{"compound": "ZnMg3O4", "space_group": "#221", "system": "neutral missing Zn atom, relative to the pure elements, supercell of 32 atoms", "method": "DFT (r2SCAN)", "formation energy [eV]": 4.32}
{"compound": "zirconium monogermanide", "space_group": "#62", "system": "(100) slab, 3.5 Å slab", "method": "DFT (LDA)", "density of states within about 0.2 eV of the Fermi level [states/eV per atom]": 0.824}
{"compound": "ZrNCl", "system": "I substituting for Cl in a sheet, 1 in 8", "method": "DFT-PBEsol", "calculated widest gap near the Fermi level [eV]": 1.800, "calculated gap between filled and empty levels [eV]": 1.800}
{"compound": "Al2MgSi2", "space_group": "#164", "system": "(11-20) slab, 4.1 Å slab", "method": "DFT-PBEsol", "electron affinity [eV]": 4.26}
{"compound": "Cd4Se3S", "space_group": "#215", "system": "neutral missing Cd atom, simulation box of 32 atoms", "method": "DFT (r2SCAN)", "remark": "doubtful: the moment doesn't fit the electron count, so bands are partly filled on this k-mesh", "net spin moment of the cell [μB]": 0.889, "largest spin moment on one atom [μB]": 0.127}
{"compound": "NiTiSi2", "space_group": "#47", "system": "Fe-on-Ni substitution, 1 out of 8", "method": "AM05", "remark": "doubtful: it includes the strain energy of another functional's geometry", "substitution energy [eV]": 0.39}
{"compound": "Cd2SeTe", "space_group": "#3", "system": "neutral Te-on-Se antisite (site 2 of 2), relative to the pure elements, supercell of 24 atoms", "method": "DFT-PBEsol", "remark": "doubtful: it relaxed to a cell whose proportions differ from the given one's by over 8%", "formation energy [eV]": 0.40}
{"compound": "NiCoGeSi", "space_group": "#25", "system": "(110) slab, 4.4 Å slab", "method": "DFT-PBE", "density of states within about 0.2 eV of the Fermi level [states/eV per atom]": 0.842}
{"compound": "titanium dioxide", "space_group": "#154", "method": "SevenNet-0 (machine-learned potential)", "volume [Å³ per atom]": 20.1, "experiment": "TiO2 (P42/mnm): volume 10.38 Å³/atom (diffraction)"}
{"compound": "MgGe3O4", "system": "sheet", "method": "DFT (r2SCAN)", "formation energy [eV per atom]": -1.40}
{"compound": "Pb3C2Sn", "space_group": "#20", "method": "PET-OMat-S (machine-learned potential)", "elastic Debye temperature [K]": 190.3}
{"compound": "MgCaSiCO6", "space_group": "#146", "method": "MACE-MPA-0 (machine-learned potential)", "elastic Debye temperature [K]": 489.2}
{"compound": "HfTaS2Te2", "space_group": "P2/m", "system": "sheet, 2 layers", "method": "rVV10", "work function [eV]": 4.75}
{"compound": "ScAlN2", "space_group": "P4/mmm", "system": "(110) surface, 4.3 Å film", "method": "DFT-PBE", "surface energy [J/m²]": 1.04}
{"compound": "CdGeI4", "space_group": "#6", "system": "two-dimensional structure, thickness of 2 layers", "method": "PBE+D3(BJ)", "calculated band gap [eV]": 1.87}
{"compound": "MoB", "space_group": "I41/amd", "system": "(110) surface, 4.4 Å film", "method": "DFT-PBE", "work function [eV]": 4.72}
{"compound": "Ag2Th", "space_group": "#191", "method": "r²SCAN+D3(BJ)", "mean Fermi velocity [10⁵ m/s]": 4.638}
{"compound": "2H-SiGe", "system": "neutral Si-on-Ge antisite, simulation box of 36 atoms", "method": "DFT (r2SCAN)", "mean outward shift of the defect site's first shell of neighbours [Å]": -0.034, "largest shift of a host atom [Å]": 0.035}
{"compound": "LiZr", "space_group": "#129", "method": "DFT (r2SCAN)", "density of states within about 0.4 eV of the Fermi level [states/eV per atom]": 0.653}
{"compound": "Li4I3Cl", "space_group": "#221", "method": "DFT-PBE", "remark": "doubtful", "mean electron effective mass [electron masses]": 0.40}
{"compound": "GeSiO4", "space_group": "#65", "method": "DFT (r2SCAN)", "formation energy [eV per atom]": -2.33}
{"compound": "CuIn3Y4", "space_group": "#229", "method": "SevenNet-l3i5 (machine-learned potential)", "bulk modulus [GPa]": 61}
{"compound": "WTaS3Se", "space_group": "#156", "system": "P-on-S substitution (site 1 of 3), dopant: P, 16.7%", "method": "PBE+D3(BJ)", "density of states within about 0.4 eV of the Fermi level [states/eV per atom]": 0.255}
{"compound": "VTiO4", "space_group": "Cmmm", "system": "(010) surface, 6.5 Å film", "method": "DFT-PBEsol", "mean distance to the nearest neighbour [Å]": 1.834, "distance between the film's outermost nuclei [Å]": 5.848, "shortest distance between two atoms [Å]": 1.765}